1. Cs2SrZn2Se4 [C2/m]: HSE12 calculated band gap 3.11 eV
2. N2S3O [Cc], under an applied pressure of 4 GPa: rVV10 (remark: without LO-TO splitting) top optical phonon 1003 cm⁻¹
3. AgY2 [P4/mmm]: r²SCAN resistivity at 300 K 50.6 μΩ cm
4. LaLu2Ga2 [Fmmm]: HSE06 calculated band gap 0.00 eV
5. PbMgSSe [P6_3mc], under an applied pressure of 1 GPa: SCAN+rVV10 calculated smallest direct gap 2.317 eV
6. Mg2Al2Te4Se [P-3m1]: r2SCAN+D3(BJ) calculated band gap 1.22 eV
7. Ti5Cr [Cmmm]: HSE06 density of states within about 0.2 eV of the Fermi level 0.756 states/eV per atom
8. Cs2SrSn2Se4 [C2/m]: r²SCAN energy of formation -1.26 eV per atom
9. RuRh3 [P4/mmm]: PBEsol elastic Debye temperature 537.2 K [measured: Rh0.75Ru0.25 (alloy, Fm-3m): Debye temperature 396.9 K (calorimetric, from 1.4 to 4.2 K data, low-temperature specific heat)]
10. FePTe [P2_1/c]: GW (G₀W₀@HSE06) calculated smallest direct gap 1.790 eV
11. Sr5Sb2OTe [P4/mmm], on the lattice of Ba5Sb2OTe: HSE06 lowest optical phonon at the zone centre (negative if imaginary) -66.48 cm⁻¹
12. MoAl3 [Fmmm]: HSE06 volume 14.8 Å³ per atom [measured: MoAl3 (Cm): volume 15.11 Å³/atom (diffraction)]
13. Na2InSbIBr5 [P1]: PBEsol bulk modulus 16 GPa
14. Sc6AlN7 [Immm]: HSE12s lowest optical phonon at the zone centre (negative if imaginary) -85.39 cm⁻¹
15. Li2BaO2 [P-3m1]: BEEF-vdW (remark: doubtful) hole mass (harmonic mean over directions) 1.728 m_e
16. HfCo2Ag [P4/mmm]: MS-B86bl calculated band gap 0.00 eV
17. HfCuGe [P4/nmm]: r2SCAN+SOC density of states within about 0.2 eV of the Fermi level 0.313 states/eV per atom
18. Zn3Cd2In2S8 [F222], (001) biaxial strain, ε = -3.6%: PBEsol lowest optical phonon at the zone centre (negative if imaginary) 35.54 cm⁻¹
19. ordered FrNaTe0.75Se0.25 [I4mm], +2% uniaxial deformation along [110]: HSE06 lattice constant a 7.560 Å, lattice constant c 17.05 Å, density 4.928 g/cm³, mean distance to the nearest neighbour 3.344 Å, shortest distance from Te to its first shell of neighbours 3.149 Å, longest distance from Te to its first shell of neighbours 3.224 Å
20. SrCaAuBi [F-43m]: LDA (remark: doubtful: the gap is so narrow that the bands may be inverted) mean electron mass 0.10 electron masses
21. NbIrCoAl [F-43m]: LDA volume 13.7 Å³ per atom
22. CuAgCdSiS2Te2 [C2]: PET-OMAD-S (machine-learned potential) transverse speed of sound in a polycrystal 1.799 km/s, elastic Debye temperature 208.4 K
23. ordered ZnSi0.5Ge0.5Se3 [R3], -1.5% uniaxial deformation along [0001]: HSE06+D3(BJ) calculated smallest direct gap 1.140 eV, energy relative to the unstrained cell 0.643 meV/atom, uniaxial stress, positive in tension -0.691 GPa
24. cubic double perovskite Sr2MnTeO6: HSE12 (remark: not the ground state) mean electron mass 0.34 electron masses
25. Hf2Nb2Zn [I4/mmm]: BEEF-vdW density of states within about 0.4 eV of the Fermi level 0.999 states/eV per atom
26. TiCuAl3 [I4mm]: PBEsol (remark: doubtful: the average over energy may be far from the value at the Fermi level itself, and can even change the other way) density of states within about 0.2 eV of the Fermi level 0.421 states/eV per atom
27. TiAlGe [P-62m]: PET-OMat-S (machine-learned potential) volume 16.1 Å³ per atom
28. ordered Mg0.5Cd0.5O [Pmmn], using the MgZnO2 cell parameters: PBEsol calculated band gap 1.60 eV
29. GaB3N3As [R3m], on the lattice of AlB3N3As: PET-OMAD-S (machine-learned potential) (remark: without LO-TO splitting) top optical phonon 1147 cm⁻¹
30. Mg2LaTaO6 [C2/m]: r²SCAN density 5.738 g/cm³, mean distance to the nearest neighbour 2.008 Å, lattice constant a 10.91 Å, lattice constant b 5.345 Å, lattice constant c 5.204 Å, β of the conventional cell 117.7 °
31. InAgAs2 [P2/m]: PBEsol volume 21.7 Å³ per atom
32. SrCoF6 [R-3m], +2.25% uniaxial deformation along [1-100]: PBEsol (remark: doubtful) volume 12.1 Å³ per atom